farringtonite-type Co3(PO4)2 (P21/c): theory against experiment

### Curie-Weiss temperature
| source | value | notes |
|---|---|---|
| expt. | -20 K | magnetic susceptibility |
| r²SCAN+U | -18 K | calculated |

### Bulk modulus
| source | value | notes |
|---|---|---|
| expt. | 75 GPa | farringtonite-type monoclinic, 300 K, high-pressure powder XRD |
| r²SCAN+U | 87 GPa | calculated |
| r²SCAN+U+rVV10 | 89 GPa | calculated |

### Volume
| source | value | notes |
|---|---|---|
| expt. | 12.29 Å³/atom | diffraction |
| expt. | 11.17 Å³/atom | diffraction |
| r²SCAN+U | 12.32 Å³/atom | calculated |
| HSE06 hybrid DFT | 12.42 Å³/atom | calculated |
| r²SCAN+U+rVV10 | 12.13 Å³/atom | calculated |
| PBE+U | 12.7 Å³/atom | calculated |

### Density
| source | value | notes |
|---|---|---|
| expt. | 3.8 g/cm³ | monoclinic |
| HSE06 hybrid DFT | 3.77 g/cm³ | calculated |
| r²SCAN+U | 3.8 g/cm³ | calculated |
| r²SCAN+U+rVV10 | 3.86 g/cm³ | calculated |